TaGa3 (I4/mmm)
functional: PET-OMat-S (machine-learned potential)
cell volume per atom: 16.0 Å³ per atom
experiment: volume = 16.05 Å³/atom (diffraction)